Compound	Space group	Functional	Elastic Debye temperature [K]	measured
Hf₂CO	R3̄m, No. 166	DFT-PBEsol	439.2	-
NiWMoAl	F4̄3m, No. 216	DFT-PBEsol	301.8	-
CuPt	P4/mmm, No. 123	PET-OMAD-S (machine-learned potential)	278.1	CuPt (R-3m): Debye temperature = 314 K (from the low-temperature heat capacity, on a sample with 50.44 at.% Pt)
TiTaCN	P4/mmm, No. 123	DFT-r2SCAN	680.0	-